O2 Sc2 Te1 (P-3m1, trigonal) was studied in PBEsol, where its cell parameter a equals 3.611 Å, its c equals 6.844 Å, its theoretical density equals 5.360 g cm⁻³ and its nearest-neighbor distance averaged over all atoms equals 2.284 Å.
H4NF (P63mc) was studied in HSE06, where its atomic volume equals 10.1 A^3/atom. In experiments on H4NF (P63mc), the volume is 10.17 Å³/atom (diffraction).
Al2 As5 In5 P2 (R3m, rhombohedral) was studied in r2SCAN (remark: without LO-TO splitting), where its maximum zone-center phonon frequency (no LO-TO splitting) equals 385 cm-1.
Within rMS-RPBEl, the Mg-Zr-Zn compound Mg$_2$Zr$_2$Zn (I4/mmm, tetragonal) is found to have a theoretical band gap of 0.00 eV.
Within HSE06, hafnium zirconium vanadium nitride (Hf$_2$Zr$_3$VN$_6$) (P-62m, hexagonal) is found to have an atomic volume of 11.4 A^3/atom.
CaLaYAg (P4mm) was studied in optPBE-vdW (remark: doubtful), where its ⟨v$_F$⟩ equals 2.306 10⁵ m/s.
Within r2SCAN, the Sr-Mn-Sn compound SrMn$_2$Sn$_2$ (I4/mmm, tetragonal) is found to have a theoretical band gap of 0.00 eV.
ordered In$_{0.8}$Al$_{0.2}$P$_{0.8}$As$_{0.2}$ (I-4m2, tetragonal) was studied in PBEsol, where its atomic volume equals 24.8 A^3/atom.
lanthanum silicide (La$_2$Si$_3$) (Imm2, orthorhombic) was studied in HSE06, where its heat of formation equals -0.71 eV atom⁻¹.
calcium cadmium zinc sulfide (CaCdZn$_2$S$_4$) (Amm2, orthorhombic) (+1.5% uniaxial deformation along [100], cell otherwise fixed) was studied in PBEsol, where its elastic strain energy equals 1.485 meV atom⁻¹ and its longitudinal stress in uniaxial tension (+) or compression (−) equals 1.367 GPa.
ordered Ba$_{0.5}$Sr$_{0.5}$ (Pm-3m, cubic) was studied in HSE03, where its theoretical band gap equals 0.00 eV.
Within PBEsol, LaBiAl2O6 (Imm2) (-3% uniaxial strain along [100]) is found to have an elastic strain energy of 10.12 meV atom⁻¹ and a longitudinal stress in uniaxial tension (+) or compression (−) of -10.23 GPa.
Within r2SCAN, Ag2Au2SnPbO4 (C2) (+1% biaxial strain in the (001) plane) is found to have a first-shell O bond distance (max.) of 2.327 Å.
Within PBEsol, copper uranium oxide (Cu$_3$UO$_4$) (I4/mmm, tetragonal) is found to have a heat of formation of -1.33 eV atom⁻¹.
Within HSE06, Fr2MnI6 (Fm-3m) (remark: doubtful) is found to have a m$_h$* (harmonic average over directions) of 1.026 m0.
the Ba-Sr-Ca-Pd compound BaSr$_2$CaPd (P4/mmm, tetragonal) was studied in PBEsol, where its compression modulus equals 22 GPa.